compound & space group & case & functional & remark & result & experiment \\
\hline
β′-ZnAg & Pm-3m & - & r²SCAN & - & volume 15.6 Å³/atom & volume = 15.72 Å³/atom (diffraction) \\
cubic SrTl & Pm-3m & biaxial ε$_{∥}$ = -1.2%, (001) plane & PBE & - & density of states within about 0.2 eV of the Fermi level 0.557 states/eV per atom; mean Fermi velocity 7.767 10⁵ m/s; energy relative to the unstrained cell 1.626 meV/atom; mean in-plane stress, positive in tension -0.590 GPa & - \\
thiospinel iron thioindate & - & ε_[001] = +2.4%, uniaxial & PET-OMat-S (machine-learned potential) & - & energy relative to the unstrained cell 2.292 meV/atom; uniaxial stress, positive in tension 1.407 GPa & - \\
cubic CaNi$_{2}$ & Fd-3m & with the lattice vectors of CaPd$_{2}$ & AM05 & - & net magnetic moment 0.15 μB/atom & - \\
rhombohedral Mg$_{3}$AlGaO$_{6}$ & R3m & - & PBEsol & - & density 3.690 g/cm³; mean distance to the nearest neighbour 1.941 Å; lattice constant a 3.189 Å; lattice constant c 40.71 Å; mean distance from the Al site to its 6 nearest neighbours 2.051 Å & - \\
rhombohedral Pb$_{2}$ZrNbO$_{6}$ & R3m & - & LDA & doubtful: it includes the strain energy of another functional's geometry & energy relative to the P4/mmm structure -9.59 meV/atom & - \\
trigonal Sn$_{3}$C$_{2}$Ge & P3m1 & -3.6% biaxial strain parallel to (0001), zero out-of-plane strain & revPBE+D3(BJ) & doubtful & energy relative to the unstrained cell 32.20 meV/atom & - \\
rhombohedral Y$_{3}$AlO$_{6}$ & R3 & - & MACE-MPA-0 (machine-learned potential) & - & formation energy -3.46 eV/atom & - \\
C11b Hf$_{2}$Cu & - & - & PBEsol & - & lattice constant a 3.137 Å; lattice constant c 10.98 Å; density 12.92 g/cm³; mean distance to the nearest neighbour 2.802 Å & a = 3.17, c = 11.133 Å (X-ray powder diffraction) \\
tetragonal NbFeZn$_{2}$ & P4/mmm & - & PET-OMat-S (machine-learned potential) & - & volume 14.6 Å³/atom & - \\
tetragonal CsMnP & P4/nmm & ferromagnetic order & LDA & - & net magnetic moment 0.52 μB/atom & - \\
tetragonal Ba$_{3}$Ti$_{2}$SnO$_{9}$ & P4/mmm & biaxial ε$_{∥}$ = +1.6%, (100) plane & rigid-ion Morse (force field) & - & volume 13.5 Å³/atom & - \\
C14 HfAl2 & P63/mmc & - & PBEsol & - & density of states within about 0.4 eV of the Fermi level 0.354 states/eV per atom & - \\
hexagonal AlB$_{7}$N$_{8}$ & P-6m2 & under 1.5 GPa & PBE+D3(BJ) & - & mean electron effective mass 0.60 m_e & - \\
Ba2ZrSnO6 & Fm-3m & - & PBE & - & mean electron effective mass 0.45 m_e & - \\
monoclinic HfWZr$_{2}$S$_{8}$ & C2/m & - & MACE-MPA-0 (machine-learned potential) & - & lowest optical phonon at the zone centre (negative if imaginary) -29.66 cm⁻¹ & - \\
NaLaSn2O6 & I-42m & - & r²SCAN & - & density 6.381 g/cm³; mean distance to the nearest neighbour 2.143 Å; lattice constant a 5.612 Å; lattice constant c 8.184 Å; mean distance from the Sn site to its 6 nearest neighbours 2.049 Å & - \\
YAl5N6 & P2/m & - & LDA (VWN) & - & calculated smallest direct gap 1.827 eV & - \\
orthorhombic TiTaAl$_{6}$ & Cmmm & biaxial ε$_{∥}$ = -1%, (001) plane & EAM (force field) & doubtful: it relaxed to a cell whose proportions differ from the given one's by over 8% & volume 16.6 Å³/atom & - \\
rhombohedral Na$_{2}$TaNbO$_{6}$ & R3 & - & PBE & - & volume 12.3 Å³/atom & - \\
monoclinic WMo$_{5}$ & P2/m & - & MACE-MPA-0 (machine-learned potential) & - & formation energy 0.00 eV/atom & - \\
cubic ReO3 & Pm-3m & +1.5% biaxial strain in the (110) plane, other dimensions held & WC & - & calculated band gap 0.00 eV & unstrained ReO3 (Pm-3m): band gap = 0 eV (a metal, no gap) \\
tetragonal CoCuAl$_{2}$ & P4/mmm & - & PBEsol & - & density of states within about 0.2 eV of the Fermi level 0.484 states/eV per atom; mean Fermi velocity 4.419 10⁵ m/s; shear modulus (Hill average) 78.15 GPa; Young's modulus (Hill average) 201.3 GPa; elastic constant C11 231.7 GPa; elastic constant C12 120.6 GPa & - \\
cubic Ba$_{2}$ZrPbO$_{6}$ & Fm-3m & - & PBE & - & bulk modulus 126 GPa & - \\
bcc Fe & Im-3m & +3% biaxial strain in the (001) plane & EAM (force field) & - & volume 12.0 Å³/atom & unstrained Fe (Im-3m): volume = 11.84 Å³/atom (diffraction) \\
orthorhombic PbSi$_{2}$Ge$_{3}$ & C222 & biaxial ε$_{∥}$ = -3%, (010) plane & PET-OMAD-S (machine-learned potential) & - & energy relative to the unstrained cell 12.69 meV/atom; mean in-plane stress, positive in tension -2.932 GPa & - \\
Cd4SeSTe2 & Pm & - & PET-OMat-S (machine-learned potential) & without LO-TO splitting & highest zone-center phonon frequency 242 cm-1 & - \\
alpha-silicon nitride & - & biaxial ε$_{∥}$ = +0.75%, (0001) plane & PBE & - & lattice constant a 7.868 Å; lattice constant c 5.638 Å; density 3.083 g/cm³; mean distance to the nearest neighbour 1.744 Å; shortest distance from N to its first shell of neighbours 1.737 Å; longest distance from N to its first shell of neighbours 1.765 Å & unstrained Si3N4 (α, P31c): a = 7.753, c = 5.618 Å (X-ray diffraction), density = 3.2 g/cm³ (300 K) \\
orthorhombic La$_{2}$Al$_{3}$Pb & Pmm2 & - & PBEsol & without LO-TO splitting & highest zone-center phonon frequency 400 cm-1 & - \\
trigonal WMo$_{2}$N$_{3}$ & P-3m1 & - & optB88-vdW & doubtful: it includes the strain energy of another functional's geometry & formation energy -0.70 eV/atom & - \\
MgTe & P6422 & - & GW (G0W0@PBE) & - & calculated band gap 2.62 eV & MgTe (F-43m): band gap = 3.67 eV (2 K) \\
monoclinic Nb$_{3}$W$_{3}$C$_{2}$N$_{4}$ & Cm & - & r²SCAN & - & shortest distance from N to its first shell of neighbours 2.158 Å; longest distance from N to its first shell of neighbours 2.259 Å & - \\